First-principles data

the yttrium vanadium sulfide YVS₄ in P1̄, #2 (P = 1 GPa) was studied in PET-OMat-S+D3(BJ) (machine-learned potential), where its min. optical phonon freq. at Γ (imag. as negative) equals 79.92 1/cm.
Sr₆SSe₃Te₂ in C2/m, #12 was studied in r²SCAN, where its atomic volume equals 32.6 Å^3/atom.
Within PBEsol, the iron aluminum silicide Fe₅Al₄Si in P4/mmm, #123 (ε_biax = -1.5% in the (110) plane) is found to have a min. optical phonon freq. at Γ (imag. as negative) of 111.7 1/cm.
Within HSE06, Sc2TiO in P63/mmc (on the lattice of Sc2ZrO) is found to have a calculated electronic band gap of 0.00 eV.
the strontium zinc fluoride SrZnF₅ in C2/c, #15 was studied in PET-MAD-S 1.6 (machine-learned potential), where its min. optical phonon freq. at Γ (imag. as negative) equals 42.89 1/cm.
Within HSE06, LaRh₂B₂C in I4/mmm, #139 is found to have a formation energy of -0.72 eV per atom.
Within MACE-MPA-0 (machine-learned potential), B1 lead(II) sulfide is found to have an atomic volume of 27.3 Å^3/atom. Measurements on it find a volume of 25.86 Å³/atom (120 K, diffraction).
intermetallic W₂Mo₄RuRh in Pmmm, #47 was studied in r²SCAN, where its mass density equals 12.96 g/cm³, its mean NN distance equals 2.538 Å, its lattice parameter a equals 4.939 Å, its b equals 4.947 Å, its lattice constant c equals 5.009 Å and its average nearest-neighbor distance at the 12-coordinate Rh site equals 2.780 Å.
Zr2WRh in P4/mmm was studied in PET-OMat-S (machine-learned potential), where its bulk modulus B_0 equals 163 GPa.
the vanadium gallium fluoride VGaF₆ in R3̄, #148 (biaxially strained by +2.25% in the (0001) plane, cell otherwise fixed) was studied in PBEsol+U+SOC, where its maximum site-projected spin moment equals 1.884 μB and its maximum absolute local orbital moment equals 0.046 μB.
BaNi2Si2O7 in I4/mmm was studied in r²SCAN (remark: not the ground state), where its mass density equals 5.904 g/cm³, its mean NN distance equals 1.927 Å, its lattice parameter a equals 3.899 Å, its lattice constant c equals 15.64 Å and its average nearest-neighbor distance at the 6-coordinate Si site equals 1.881 Å.
Within LDA, the manganese germanide Mn₃Ge in I4/mmm, #139 (ε_biax = +1% in the (100) plane) (remark: not the ground state) is found to have a net magnetic moment μ of 1.05 Bohr magnetons per atom. In the lab, unstrained Mn3Ge (D0_22, I4/mmm) shows a saturation moment per atom of 0.23 μB (298 K, composition Mn3.4Ge).